Simulation summary

Formula, Symmetry, System, Functional, Remark, Result, experiment
In5AlP6, Cm, -3% uniaxial strain along [001], DFT-PBEsol, -, average electron effective mass 0.08 m₀, -
MgSb2O5, Cmcm, -, MACE-MPA-0 (machine-learned potential), -, ΔEf -1.73 eV per atom, -
TiSSe, -, two-dimensional structure, DFT (LDA), doubtful, work function Φ 5.74 eV, -
Mg3Zn3S4Se2, Cm, -, WC, doubtful: it relaxed to a cell whose proportions differ from the given one's by over 8%, mean atomic volume 17.7 Å3/atom, -
cubic lithium fluoride, #225, -, DFT-PBE, -, calculated electronic band gap 8.82 eV, band gap = 14.4 eV
β-bismuth trifluoride, -, ε_biax = -1% in the (001) plane, PET-OMAD-S+D3(BJ) (machine-learned potential), -, mean atomic volume 13.0 Å3/atom, "unstrained BiF3 (Fm-3m): volume = 12.09 Å³/atom (295 K, diffraction)"
hexagonal Ta₃Ir₃Ge₂Si, #174, -, DFT-PBEsol, -, electronic DOS g(EF) 0.907 states/eV per atom, -
monoclinic In₂Al₄NP₅, #8, -, DFT-HSE06, -, calculated smallest valence-to-conduction band gap at the same k-point 0.659 eV, -